DFT results

Within GGA-PBEsol, monoclinic In2Y4O9 (Cm) is found to have an atomic volume of 13.1 Å³ per atom.

orthorhombic SrHOI (Pnma) was studied in GGA-PBEsol, where its atomic volume equals 21.4 Å³ per atom.

Within GGA-PBEsol, rhombohedral HfPbO3 (R-3c) is found to have an atomic volume of 13.8 Å³ per atom. Experiment gives HfPbO3 (Pbam) a volume of 14.12 Å³/atom (diffraction).

monoclinic BiAgBaTe3 (P21/m) was studied in HSE, where its atomic volume equals 34.8 Å³ per atom.

orthorhombic Au3AgK4C8 (Fmmm) was studied in GGA-PBEsol, where its atomic volume equals 24.4 Å³ per atom.

Within PET-MAD-S 1.6 (machine-learned potential), tetragonal Pb2Lu (I4/mmm) (remark: doubtful: it relaxed to a cell whose proportions differ from the given one's by over 8%) is found to have an atomic volume of 27.8 Å³ per atom. In experiments on it, the volume is 30.03 Å³/atom (diffraction).

Ir5InGa4 (P4/mmm) was studied in r²SCAN, where its atomic volume equals 14.4 Å³ per atom.

Rb4SSe (R-3m) was studied in GGA-PBEsol, where its atomic volume equals 39.7 Å³ per atom.

hexagonal CsPo (P63/mmc) was studied in PBEsol+D3, where its atomic volume equals 52.4 Å³ per atom.

Ti5CuNi2 (I4/mmm) was studied in r²SCAN+rVV10, where its atomic volume equals 14.1 Å³ per atom.

InAuNiSn (C2/m) was studied in r²SCAN+rVV10, where its atomic volume equals 19.3 Å³ per atom.

Within r²SCAN, orthorhombic Ni5RuTa2 (Cmmm) is found to have an atomic volume of 12.5 Å³ per atom.

triclinic PtNiRh3Ir2 (P-1) was studied in r²SCAN, where its atomic volume equals 13.7 Å³ per atom.

Zr2CoNiGe2 (Pmc21) was studied in HISS, where its atomic volume equals 15.2 Å³ per atom.

Within GGA-PBEsol, monoclinic Al2GaInN4 (C2/m) is found to have an atomic volume of 9.7 Å³ per atom.

orthorhombic Pd3S (Cmcm) was studied in r²SCAN, where its atomic volume equals 15.8 Å³ per atom.

orthorhombic Zr4C2NO (Cmmm) was studied in GGA-PBEsol, where its atomic volume equals 12.3 Å³ per atom.

Within PET-OMAD-S (machine-learned potential), orthorhombic Au2RhBa5 (Pbam) is found to have an atomic volume of 35.1 Å³ per atom.

Within SOGGA, Nb5VNi2 (P-4m2) is found to have an atomic volume of 15.2 Å³ per atom.

Within GGA-PBEsol, orthorhombic Hg4CdSSe4 (Imm2) is found to have an atomic volume of 28.0 Å³ per atom.

Within SevenNet-l3i5 (machine-learned potential), orthorhombic YbBr2 (Pnnm) (remark: doubtful) is found to have an atomic volume of 33.7 Å³ per atom. In the lab, it shows a volume of 33.46 Å³/atom (diffraction).

monoclinic CuAgO2 (P21/c) was studied in PET-OMat-S (machine-learned potential), where its atomic volume equals 12.1 Å³ per atom. Experimentally, it has a volume of 11.88 Å³/atom (diffraction).

Within HSE, trigonal MnNaRb2H6 (P-3m1) is found to have an atomic volume of 17.7 Å³ per atom.

orthorhombic NiZrGe (Pnma) was studied in GGA-PBEsol, where its atomic volume equals 15.2 Å³ per atom.